rock salt KI; HSE06+D3; static dielectric constant: 4.7; vs lab value: static permittivity 5.1
BaSi$_2$O$_5$ in Pnma, #62; r²SCAN+D3; static dielectric constant: 7.5; vs lab value: static permittivity 6.7 (polycrystal, 92% dense, Hakki-Coleman resonator)
scheelite-type PbMoO$_4$; PBE+D3 (remark: D3 may have made this false); static dielectric constant: 26.8; vs lab value: static permittivity 40.6 (along c, 297.5 K)
brucite Mg(OH)$_2$ in P-3m1, #164; revPBE+D3; static dielectric constant: 7.8; vs lab value: static permittivity 8.9 (brucite)
jamesonite Pb$_4$FeSb$_6$S$_{14}$; r²SCAN+D4, with PBEsol+U's ε∞; static dielectric constant: 46.4; vs lab value: static permittivity 50 (jamesonite, 295 K, at 24 GHz)
Gd$_2$CuO$_4$ in I4/mmm, #139; PBEsol+U (remark: on the crystal relaxed again in that, with a U of 7 eV on Cu); static dielectric constant: 21.8; vs lab value: static permittivity 13.5 (single crystal, in the basal plane, 300 K, infrared reflectance)
gadolinium ferrite perovskite; BLYP; static dielectric constant: 76.9
zinc-blende BP in F-43m; PBE0; static dielectric constant: 8.3; vs lab value: static permittivity 11 (cubic, 298 K)